Computed values

Calculations on monoclinic La4PdO7 (space group C2/m, #12) (-1% uniaxial strain parallel to [001]) with PET-OMAD-S (machine-learned potential) yield a volume per atom of 15.3 A^3/atom. As measured, unstrained La4PdO7 (C2/m) has a volume of 15.51 Å³/atom (diffraction).